* trigonal SrY₂Zr₆N₉ [P3̄1m]: r²SCAN shear modulus 151 GPa, E-modulus 367 GPa
* Zr2Be2Sb [R-3m]: r²SCAN shear modulus 56 GPa, E-modulus 145 GPa
* Tl2Ti2O5 [C2/m]: r²SCAN+U+rVV10 shear modulus 26 GPa, E-modulus 69 GPa
* monoclinic Nb₂SiTe₄ [P2₁/c]: r²SCAN+rVV10 shear modulus 25 GPa, E-modulus 63 GPa
* tetragonal Hf₂TiVTe₂ [P4mm]: r²SCAN+D4 shear modulus 35 GPa, E-modulus 86 GPa
* tetragonal Ca₇Cu₁₆ZnO₃₂ [P4̄]: r²SCAN+U shear modulus 59 GPa, E-modulus 154 GPa
* monoclinic Sb₂Po₃ [C2/m]: r²SCAN+D4 shear modulus 17 GPa, E-modulus 43 GPa
* cubic Co₄GaAl₃ [Im3̄m]: r²SCAN shear modulus 127 GPa, E-modulus 308 GPa
* cubic Ru₂MnSn [Fm3̄m]: r²SCAN shear modulus 109 GPa, E-modulus 277 GPa
* orthorhombic CdPt₂Ru₃O₁₂ [Cmmm]: r²SCAN shear modulus 78 GPa, E-modulus 209 GPa
* orthorhombic NiGa₂ [Pmm2]: r²SCAN shear modulus 65 GPa, E-modulus 166 GPa
* tetragonal NiCuH [P4/nmm]: r²SCAN shear modulus 69 GPa, E-modulus 184 GPa
* orthorhombic K₂NiP₂ [Cmcm]: r²SCAN shear modulus 16 GPa, E-modulus 40 GPa
* BP [P63mc]: r²SCAN shear modulus 174 GPa, E-modulus 389 GPa; vs lab value: BP (F-43m): shear modulus = 136 GPa, Young's modulus = 362 GPa (polycrystal, nanoindentation)
* Cd2In2Te5 [P21]: r²SCAN+rVV10 shear modulus 14 GPa, E-modulus 36 GPa
* CsBa12O12 [Fmmm]: r²SCAN+rVV10 shear modulus 14 GPa, E-modulus 36 GPa